Computed values

Within GGA-PBE, trigonal C7Si5 (space group No. 156) is found to have a density of 3.065 g/cm³, a mean distance to the nearest neighbour of 1.765 Å, a lattice constant a of 2.861 Å, a lattice constant c of 17.16 Å and a mean distance from the C site to its 4 nearest neighbours of 1.747 Å.
anatase-type SnO2 (space group I41/amd) was studied in PET-OMAD-S (machine-learned potential), where its shear modulus (Hill average) equals 44.81 GPa, its Young's modulus (Hill average) equals 122.3 GPa, its Poisson's ratio (Hill average) equals 0.365, its longitudinal speed of sound in a polycrystal equals 5.891 km/s, its transverse speed of sound in a polycrystal equals 2.715 km/s and its elastic Debye temperature equals 380.4 K. In the lab, SnO2 (P42/mnm) shows a shear modulus of 101.7 GPa, a Young's modulus of 262 GPa (single crystal, Voigt-Reuss-Hill average of ultrasonic elastic constants), a Poisson's ratio of 0.291 (polycrystal, 293 K) and a Debye temperature of 570 K. In the lab, SnO2 (rutile, P42/mnm) shows a longitudinal speed of sound of 6.91 km/s (polycrystal) and a transverse speed of sound of 3.818 km/s (298 K, Hill average from single-crystal constants, ultrasonic pulse).